Relaxed structures from a DFT study of C on Mo's site in MoS2 (P63/mmc)

They can include metastable forms and reference structures, such as a clean host or a free molecule. Learned potentials proposed many of the starting structures, and made any amorphous part.

A periodic cell (CMo17S36, charge -1, net moment 1 μB), relaxed in HSE06 with forces of up to 0.33 eV/Å left:
54
Lattice="9.5196 0 0 4.7598 8.2442 0 0 0 12.4361" pbc="T T T"
S 1.565 0.9 1.418
S 4.798 0.898 1.607
S 3.199 3.688 1.615
S 4.736 6.334 1.61
S 7.956 6.345 1.609
S 11.1 6.401 1.623
S 6.413 3.619 1.7
S 8.135 0.936 1.797
S 9.582 3.443 1.791
C 9.73 1.694 2.342
Mo 3.144 1.844 3.069
Mo 6.295 7.297 3.055
Mo 6.317 1.776 3.228
Mo 4.772 4.525 3.175
Mo 7.958 4.588 3.236
Mo 11.145 4.59 3.187
Mo 12.696 7.232 3.189
Mo 9.496 7.312 3.156
S 0.965 1.253 3.988
S 7.829 0.829 4.747
S 4.651 0.9 4.679
S 3.16 3.612 4.692
S 6.374 3.638 4.734
S 4.797 6.403 4.69
S 11.088 6.405 4.72
S 7.87 6.498 4.674
S 9.52 3.777 4.759
S 3.165 1.831 7.799
S 6.341 1.831 7.792
S 9.519 1.83 7.793
S 4.755 4.581 7.799
S 7.929 4.583 7.795
S 11.105 4.581 7.796
S 6.341 7.333 7.8
S 9.515 7.33 7.796
S 12.69 7.328 7.795
Mo 1.586 0.923 9.339
Mo 4.761 0.922 9.332
Mo 7.932 0.921 9.326
Mo 3.173 3.67 9.334
Mo 6.348 3.668 9.332
Mo 9.52 3.671 9.327
Mo 4.759 6.418 9.334
Mo 7.934 6.417 9.332
Mo 11.107 6.418 9.331
S 3.173 1.834 10.868
S 6.345 1.831 10.867
S 9.51 1.835 10.862
S 4.758 4.579 10.868
S 7.931 4.577 10.866
S 11.099 4.58 10.867
S 6.343 7.324 10.867
S 9.517 7.328 10.867
S 12.687 7.331 10.867

A periodic cell (CMo17S36, charge -1, net moment 1 μB), relaxed in DD-RSH-CAM with forces of up to 0.33 eV/Å left:
54
Lattice="9.5196 0 0 4.7598 8.2442 0 0 0 12.4361" pbc="T T T"
S 1.565 0.9 1.418
S 4.799 0.897 1.608
S 3.197 3.687 1.616
S 4.737 6.335 1.612
S 7.957 6.344 1.61
S 11.1 6.401 1.622
S 6.413 3.619 1.701
S 8.134 0.936 1.798
S 9.581 3.445 1.792
C 9.73 1.694 2.342
Mo 3.143 1.843 3.069
Mo 6.297 7.299 3.055
Mo 6.318 1.777 3.229
Mo 4.771 4.525 3.174
Mo 7.958 4.586 3.236
Mo 11.144 4.59 3.188
Mo 12.694 7.233 3.19
Mo 9.497 7.311 3.157
S 0.965 1.254 3.988
S 7.831 0.828 4.749
S 4.651 0.9 4.678
S 3.159 3.612 4.691
S 6.373 3.639 4.733
S 4.797 6.404 4.688
S 11.087 6.405 4.721
S 7.871 6.497 4.673
S 9.521 3.776 4.761
S 3.165 1.831 7.799
S 6.341 1.831 7.791
S 9.519 1.83 7.793
S 4.755 4.581 7.799
S 7.93 4.582 7.794
S 11.104 4.58 7.795
S 6.341 7.333 7.8
S 9.514 7.33 7.796
S 12.69 7.328 7.794
Mo 1.586 0.923 9.338
Mo 4.761 0.922 9.331
Mo 7.933 0.921 9.326
Mo 3.173 3.67 9.333
Mo 6.348 3.668 9.331
Mo 9.521 3.671 9.327
Mo 4.759 6.418 9.334
Mo 7.934 6.417 9.332
Mo 11.107 6.418 9.33
S 3.173 1.834 10.867
S 6.345 1.831 10.866
S 9.51 1.835 10.861
S 4.758 4.579 10.867
S 7.931 4.577 10.865
S 11.099 4.581 10.866
S 6.343 7.324 10.867
S 9.517 7.327 10.867
S 12.687 7.331 10.866
